Calculated properties

Task: estimate the PET-MAD-S 1.6 (machine-learned potential) result for CoAlO3 in R-3 (at 9 GPa).
Answer: average volume per atom 8.2 Å^3/atom

Task: estimate the PBE+D3(BJ) result for trigonal Ag4ClI3 in P3m1 (-1% uniaxial strain along [11-20]).
Answer: average volume per atom 29.3 Å^3/atom

Task: estimate the MACE-MPA-0 (machine-learned potential) result for tetragonal Li2MnFeO4 in I-4m2.
Answer: average volume per atom 9.6 Å^3/atom

In the lab, CaC2 (P-1) shows a volume of 16.32 Å³/atom (diffraction).
Q: What does DFT-PBEsol give for CaC2 in R-3m?
A: The average volume per atom is 16.5 Å^3/atom.

Q: What does SevenNet-l3i5 (machine-learned potential) give for orthorhombic WTaAg2 in Imm2 (at 3 GPa)?
A: The average volume per atom is 17.2 Å^3/atom.

Q: What does PET-MAD-S 1.6 (machine-learned potential) give for monoclinic In3AlAs4 in Cm?
A: The average volume per atom is 26.9 Å^3/atom.

When Mg2As2O7 (C2/m) is measured, the volume is 11.77 Å³/atom (diffraction).
Task: estimate the DFT-PBEsol result for thortveitite-type magnesium pyroarsenate.
Answer: average volume per atom 11.9 Å^3/atom

Q: What does PET-MAD-S 1.6 (machine-learned potential) give for Ca2PbSn5 in Pmmm?
A: The average volume per atom is 27.2 Å^3/atom.

Experiment gives unstrained HgTe (F-43m) a volume of 33.50 Å³/atom (diffraction).
Task: estimate the DFT-PBE result for HgTe in P3221 (-1% biaxial strain in the (0001) plane).
Answer: average volume per atom 33.5 Å^3/atom

Q: What does DFT-PBE give for orthorhombic SnPbSeTe in Pmm2?
A: The average volume per atom is 32.5 Å^3/atom.

Q: What does DFT-PBEsol give for Sn4ZrGe5 in R3m?
A: The average volume per atom is 28.6 Å^3/atom.

Task: estimate the GFN1-xTB (tight binding) result for orthorhombic W2MoReS8 in Imm2 (-1.2% uniaxial strain along [100]) (remark: doubtful: it relaxed to a cell whose proportions differ from the given one's by over 8%).
Answer: average volume per atom 17.1 Å^3/atom